Within HSE06+D3, C3H3N7O3 (space group P-1) (-0.8% biaxial strain in the (100) plane) is found to have a conduction-band effective mass of 7.81 m0.
Ba2Au4Zn3Ga (space group P-4m2) (+4.5% biaxial strain in the (001) plane, other dimensions held) was studied in PBEsol (remark: doubtful), where its strain energy equals 33.17 meV atom⁻¹.
CrB-type ZrSi (+1.5% uniaxial strain along [100]) was studied in PBEsol, where its average volume per atom equals 17 A^3/atom. When unstrained ZrSi (Cmcm) is measured, the volume is 17.49 Å³/atom (diffraction).
Ti6Co5Ir (space group Immm) (-1% uniaxial strain along [010]) was studied in r2SCAN, where its total magnetic moment per atom equals 0.4 Bohr magnetons per atom.
Within PBEsol, ordered Cs0.5Rb0.5Na2As (space group Pmm2) is found to have a compression modulus of 15 GPa.
Mn7Pd9 (space group I4/mmm) (at 9 GPa) was studied in r2SCAN (remark: not the ground state), where its cell parameter a equals 8.210 Å, its length of lattice vector c equals 6.767 Å, its crystallographic density Dx equals 9.773 g/cm³, its average nearest-neighbor distance equals 2.610 Å, its shortest Pd–neighbor distance in the first coordination shell equals 2.581 Å and its maximum distance from Pd to its first-shell neighbors equals 3.166 Å.
SnZrS2Se2 (space group C2/m) was studied in optB88-vdW, where its lowest Γ-point phonon frequency excluding acoustic modes (imaginary reported as negative) equals 20.11 1/cm.
hcp Cu (+1.5% biaxial strain in the (0001) plane) was studied in r2SCAN, where its cell parameter a equals 2.572 Å, its length of lattice vector c equals 4.093 Å, its crystallographic density Dx equals 9.002 g/cm³, its average nearest-neighbor distance equals 2.528 Å, its shortest Cu–neighbor distance in the first coordination shell equals 2.528 Å and its maximum distance from Cu to its first-shell neighbors equals 2.572 Å. When unstrained Cu (ccp, Fm-3m) is measured, the density is 8.94 g/cm³ (293 K).